At the PBE+D3(BJ) level, a two-dimensional (2D) nanosheet of 4H-SnS2 in P63mc (2-layer stack) shows a calculated energy gap of 1.46 eV. Measurements on bulk SnS2 (4-layer polytype, P63mc) find a band gap of 2.22 eV (optical absorption). According to HSE06, a two-dimensional (2D) nanosheet of CdI2-type HfSe2 (2-layer stack) has a calculated direct band gap of 2.200 eV. Experimentally, bulk HfSe2 (1T, P-3m1) has a smallest direct gap of 2.02 eV (reflectivity). According to PBE, a (11-20)-oriented film of magnesium zinc oxide (MgZnO2) (approx. thickness: 8 Å, orientation: {110} (parent cubic basis), substitution: Ni for outermost Mg) has an ionization potential (IP) of 5.20 eV. According to r2SCAN, the (010) surface of cobalt nickel silicide (CoNiSi2) in Pmc21 (17.5 Å thick film) has a vacuum work function of 4.15 eV. At the PBE level, intermetallic Pb3Sn(0001) in P63/mmc (8.5 Å thick film) shows a calculated energy gap of 0.00 eV. According to PBE+D3(BJ), N substituting for S (next to 2 Pt and 1 Ta) in TaPt3S2Se6 in Pm (1 in 6) has a unit-cell edge length a of 8.249 angstrom, a cell length b of 3.604 angstrom, a length of lattice vector c of 8.209 angstrom, an average nearest-neighbor distance at the 3-coordinate dopant site of 2.080 angstrom and a change in average atomic volume of -0.674 %. At the LDA level, the (11-20) surface of HgZnSeTe in R3m (4.3 Å film) shows a calculated energy gap of 1.49 eV. According to r2SCAN, Ge2Si3 in C2/m has a unit-cell edge length a of 20.29 angstrom, a cell length b of 3.914 angstrom, a length of lattice vector c of 5.520 angstrom, a ρ of 3.613 g cm⁻³, a mean distance to the closest neighbouring atom of 2.373 angstrom and an angle between the a and c axes of the conventional cell of 105.8 deg.